Simulation summary

| crystal | space group | system | measured | theory | remark | result |
|---|---|---|---|---|---|---|
| Pb8S6SeTe | R-3m | -1.5% uniaxial strain along [0001] | - | WC | - | energy relative to the unstrained cell 0.954 meV/atom; uniaxial stress, positive in tension -0.730 GPa |
| Cu2InGaO4 | C2/m | at 7.5 GPa | - | DFT-r2SCAN | doubtful | hole mass (harmonic mean over directions) 2.804 m_e |
| Sc3BiO6 | R3 | - | - | DFT-PBEsol | - | lattice constant a 5.499 Å; lattice constant c 14.35 Å; density 5.830 g/cm³; mean distance to the nearest neighbour 2.092 Å; shortest distance from Sc to its first shell of neighbours 2.037 Å; longest distance from Sc to its first shell of neighbours 2.198 Å |
| GaAlBN3 | P3m1 | at a pressure of 4.5 GPa | - | DFT-PBEsol | - | hole mass (harmonic mean over directions) 0.655 m_e |
| HfSnS2Se2 | - | freestanding sheet | - | DFT-PBEsol | doubtful | work function 6.06 eV |
| Sr2HfRuO6 | C2/m | - | - | DFT-HSE06 | - | largest spin moment on one atom 1.573 μB |
| CuPt-ordered In2PAs | R3m | - | - | HSE06+D3(BJ) | - | calculated smallest direct gap 0.847 eV |
| Hf2Ge2PI | P4mm | in the Hf2Si2PI lattice | - | DFT-PBE | - | mean distance to the nearest neighbour 2.691 Å; mean distance from the Ge site to its 8 nearest neighbours 2.678 Å |
| ordered HgSe0.8Te0.2 | Imm2 | - | - | Stillinger-Weber (force field) | - | bulk modulus 49 GPa |
| BaPbGe2O6 | P4/mmm | - | - | MACE-MPA-0 (machine-learned potential) | - | formation energy -1.82 eV per atom |
| alpha-CsSb | - | - | volume = 46.16 Å³/atom (diffraction) | DFT-r2SCAN | - | volume 48.4 Å³ per atom |
| 4H-SnS2 | - | - | band gap = 2.22 eV (4-layer polytype, optical absorption) | HSE06+D3(BJ) | - | calculated band gap 1.92 eV |
| CoPdSi2 | P21 | +2% biaxial strain in the (001) plane | - | DFT-PBEsol | - | calculated band gap 0.00 eV |
| VCoSi | F-43m | - | - | PET-OMat-S+D3(BJ) (machine-learned potential) | - | lowest optical phonon at the zone centre (negative if imaginary) 313.6 cm⁻¹ |
| Au2In6Sn | P-3m1 | ordering with P3m1 symmetry, 33% of pairs unlike | - | PET-MAD-S 1.6 (machine-learned potential) | - | energy relative to the P-3m1 order with 33% unlike pairs 1.149 meV/atom |
| Ga6Al2NP7 | Pm | - | - | rSCAN | - | hole mass (harmonic mean over directions) 0.257 m_e |
| Ga3P2As | P3m1 | under uniaxial strain of +2.25% in the [0001] direction | - | GFN1-xTB (tight binding) | - | volume 23.3 Å³ per atom |
| YIn2AlN4 | I4/mmm | - | - | DFT-PBEsol | doubtful: the gap is so narrow that the bands may be inverted | hole mass (harmonic mean over directions) 0.524 m_e |
| In2GaYN4 | Cm | - | - | PBE0@PBE | - | calculated smallest direct gap 1.970 eV |
| K3Re2OBr10 | I4/mmm | - | - | LAK | doubtful: it includes the strain energy of another functional's geometry | formation energy -1.30 eV per atom |
| V2AgF8 | P21/c | - | - | DFT-r2SCAN | - | largest spin moment on one atom 1.560 μB |
| ordered In0.5Ga0.5N | P3m1 | under uniaxial strain of -0.75% in the [1-100] direction | - | GFN1-xTB (tight binding) | without LO-TO splitting | highest zone-center phonon 467 cm⁻¹ |
| Fe3CoNi2 | P4/mmm | +2% (001) biaxial strain | - | DFT-PBEsol | - | density of states within about 0.2 eV of the Fermi level 0.924 states/eV per atom; spin polarisation near the Fermi level -62.10 %; largest spin moment on one atom 2.686 μB |
| KHgCl3 | Pm-3m | at 2 GPa | - | DFT (LDA) | - | calculated band gap 0.00 eV |
| C15 ScNi2 | - | - | volume = 13.84 Å³/atom (diffraction) | SevenNet-0 (machine-learned potential) | - | volume 13.7 Å³ per atom |
| ordered BaHf0.5Zr0.5O3 | P4/mmm | under uniaxial strain of +2.25% in the [001] direction | - | DFT-PBEsol | - | lowest optical phonon at the zone centre (negative if imaginary) 82.51 cm⁻¹; mean electronic relative permittivity 4.835 |
| PtPdGe2 | Pmc2_1 | under uniaxial strain of +1% in the [001] direction | - | DFT-PBEsol | - | lattice constant a 3.624 Å; lattice constant b 6.125 Å; lattice constant c 5.785 Å; density 11.56 g/cm³; mean distance to the nearest neighbour 2.490 Å; shortest distance from Pt to its first shell of neighbours 2.480 Å |
| CuPt-ordered Ga0.5Al0.5As | - | +1.5% [0001] uniaxial strain, lateral dimensions fixed | - | DFT-PBEsol | - | lowest optical phonon at the zone centre (negative if imaginary) 65.01 cm⁻¹ |
| La6ZnSiC2 | P4/mmm | - | - | revPBE | - | density of states within about 0.2 eV of the Fermi level 0.962 states/eV per atom |
| Nb | Im-3m | - | bulk modulus = 170.2 GPa (300 K) | optB86b-vdW | - | bulk modulus 180 GPa |
| ordered Ge0.5Si2.5N4 | Pm | shear strain of +6.75% between the [010] and [001] directions | - | DFT-r2SCAN | - | calculated smallest direct gap 4.763 eV |
| Sn2PtS6 | P-3m1 | - | - | LDA (VWN) | - | electron effective mass 0.40 electron masses |